We ran PBE on monoclinic diarsenic tritelluride and found that its mean atomic volume is 31 Å3/atom. Experimentally, it has a volume of 28.45 Å³/atom (diffraction).
When FeWCl6 (space group Cc) is calculated with r²SCAN+U+rVV10, the magnetic moment is 0.2 μB per atom.
When PdMgEu (space group #62) is calculated with PBE, the K$_{0}$ is 50 GPa.
When MnRbF$_{4}$ (space group #148) is calculated with PBE, the ρ is 3.36 g/cm^3 and the energy of cohesion is 4.17 eV per atom.
We ran r2SCAN on LaYFe4 (space group F-43m) and found that its site magnetic moment (max.) is 2.63 μ_B, its saturation magnetisation μ_0M_s is 0.91 T and its absolute spin polarisation at the Fermi level is 78 %.
We ran PBE on TlCsTe$_{2}$ (space group #140) and found that its computed lowest direct bandgap is 0.80 eV.
When BiRa$_{2}$I (space group #38) is calculated with r²SCAN+rVV10, the ρ is 7.20 g/cm^3, the ΔE vs. competing phases is 122 meV atom⁻¹, the energy of cohesion is 3.19 eV per atom and the electronic density of states at the Fermi level N(E$_{F}$) is 0.08 per eV per atom.
When Bi$_{2}$Ge$_{2}$As$_{2}$Se$_{3}$ (space group #164) is calculated with r²SCAN+D4, the mean atomic volume is 27 Å3/atom.
When Co3O4 (space group Fd-3m) is calculated with r²SCAN+rVV10, the magnetic moment is 0.0 μB per atom.
We ran PBE on Na$_{3}$SbO$_{4}$ (trisodium antimonate) (space group #13) and found that its computed band gap is 2.2 eV.
We ran r2SCAN on La2IrO6 (space group P-3) and found that its mean atomic volume is 13 Å3/atom.
We ran r2SCAN on Tl$_{3}$ZrSc$_{4}$ (space group #140) and found that its magnetic moment is 0.0 μB per atom.
When Li2PdIn (space group F-43m) is calculated with r2SCAN, the formation energy from the elements is -0.5 eV per atom.
When Th$_{2}$GdSb$_{3}$ (space group #194) is calculated with r²SCAN+rVV10 (remark: the magnetic order is undecided), the site magnetic moment (max.) is 7.09 μ_B, the saturation magnetisation μ_0M_s is 0.00 T, the absolute spin polarisation at the Fermi level is 0.0 % and the energy of the lowest non-ferromagnetic order relative to the ferromagnetic state is -1 meV per magnetic atom.
When W$_{4}$TaSiB$_{2}$ (space group #140) is calculated with PBE, the ρ is 15.39 g/cm^3, the energy of cohesion is 7.69 eV per atom and the electronic density of states at the Fermi level N(E$_{F}$) is 0.51 per eV per atom.
We ran HSE06 on Ag$_{2}$NaSbS$_{3}$ (space group #9) and found that its computed band gap is 2.2 eV.